Computed values

According to HSE, SrCuNpO₅ (P1̄, no. 2) has a calculated least direct gap of 2.86 eV.

At the r²SCAN+rVV10 level, C17H13NO3 (P-1) shows a calculated least direct gap of 2.99 eV.

According to HSE, CsRbCo2Cl8 (P-1) has a calculated least direct gap of 2.58 eV.

According to HSE, TlAgBaCl₆ (P312, no. 149) has a calculated least direct gap of 2.56 eV, a calculated band gap with spin-orbit coupling of 2.40 eV and a calculated least direct gap with spin-orbit coupling of 2.55 eV.

At the HSE level, FeSb₂O₄ (P4₂/m, no. 84) shows a calculated least direct gap of 1.48 eV and a calculated band gap with spin-orbit coupling of 1.45 eV.

According to r²SCAN+rVV10, Cs₃MgSn₂Cl₉ (P3̄m1, no. 164) has a calculated least direct gap of 2.70 eV and a calculated band gap with spin-orbit coupling of 2.60 eV.

At the HSE level, Ca2Pt3O8 (R-3m) shows a calculated least direct gap of 3.08 eV, a calculated band gap with spin-orbit coupling of 2.98 eV and a calculated least direct gap with spin-orbit coupling of 3.14 eV.

According to HSE, LiCrVO₄ (Imma, no. 74) has a calculated least direct gap of 2.73 eV.

At the HSE level, Fr₂PtO₂ (I4/mmm, no. 139) shows a calculated least direct gap of 2.94 eV.

At the HSE level, KPuSe4 (P4/nbm) shows a calculated least direct gap of 1.80 eV.

According to HSE, M'-type terbium tantalate (remark: 4f levels left out) has a calculated least direct gap of 6.11 eV, a calculated band gap with spin-orbit coupling of 5.63 eV and a calculated least direct gap with spin-orbit coupling of 6.06 eV. Measurements on TbTaO4 (C2/c) find a band gap of 4.0 eV (optical transmittance).

At the HSE level, RbCoNp2S4 (Cmcm) shows a calculated least direct gap of 0.14 eV.